Computed values

1. HfY2MgO6 (R3, no. 146): r2SCAN strong-absorption onset (α = 10 μm⁻¹) 5.728 eV, reflectivity at 589 nm 11.20 %, real part of the complex refractive index at 589 nm 2.006, extinction coefficient κ (λ = 589 nm) 0.000, real part of the complex refractive index at 193 nm 2.894, extinction coefficient κ (λ = 193 nm) 0.570
2. ordered Ag2CdSi0.5Ge0.5S4 (Pm, no. 6), +1% (001) biaxial strain: SevenNet-0 (machine-learned potential) average volume per atom 24 Å^3/atom
3. Co3WSi4 (R3, no. 146): PET-OMat-S (machine-learned potential) average volume per atom 12 Å^3/atom
4. CsCl-type CaTe, under an applied pressure of 0.5 GPa: HSE06 average volume per atom 30 Å^3/atom [expt.: CaTe (Fm-3m) at ambient pressure: volume 31.93 Å³/atom (diffraction)]
5. MgTi3Zr3Hf (P3m1, no. 156): r2SCAN E_f 0.1 eV atom⁻¹
6. La3RuPb (Pm-3m), on the lattice of La3RuSn: r2SCAN calculated electronic band gap 0.0 eV
7. Kr (P6_3/mmc, no. 194), under uniaxial strain of +2% in the [1-100] direction: r2SCAN+D3(BJ) energy relative to the unstrained structure 0.274 meV/atom, uniaxial stress σ (positive in tension) 0.091 GPa
8. ZrTi2Nb6 (C2/m): PET-OMat-S (machine-learned potential) G_Hill 19.55 GPa, Hill-averaged Young's modulus 55.89 GPa, Poisson's ratio νH in the Hill approximation 0.429, longitudinal sound velocity vl (polycrystalline) 4.608 km/s, vt (polycrystal) 1.624 km/s, Debye temperature derived from elastic moduli 207.7 K
9. Cd2ZnTi (P4/mmm, no. 123), constrained to the TiZnIn2 lattice: HSE06 (remark: doubtful) Poisson's ratio νH in the Hill approximation 0.279, longitudinal sound velocity vl (polycrystalline) 4.115 km/s, vt (polycrystal) 2.279 km/s, Debye temperature derived from elastic moduli 285.1 K
10. LiRbCsSb (P2_1/m, no. 11): HSE06 (remark: doubtful: it includes the strain energy of another functional's geometry) E_f -0.5 eV atom⁻¹
11. Au3Ge (I4/mmm, no. 139): PET-OMat-S (machine-learned potential) (remark: without LO-TO splitting) maximum zone-center phonon frequency (no LO-TO splitting) 121 1/cm
12. MoCrN2 (P4/mmm, no. 123): MGGAC net spin moment 0.8 μ_B/atom
13. Ni3PtLa2 (R-3m, no. 166): HSE06 E_f -0.5 eV atom⁻¹
14. Mn2VTiS8 (P-1, no. 2), ordered, space group P-1, 33% unlike pairs: HSE06 calculated electronic band gap 0.0 eV
15. AlGaInTe3 (Cm, no. 8), +2.4% equibiaxial strain in (001), other strain components zero: HSE06+D3 calculated electronic band gap 1.7 eV
16. Ti3ZnLi2O8 (P2_13, no. 198), -1.6% (001) biaxial strain: r2SCAN energy relative to the unstrained structure 3.161 meV/atom, mean biaxial stress (tension positive) -3.110 GPa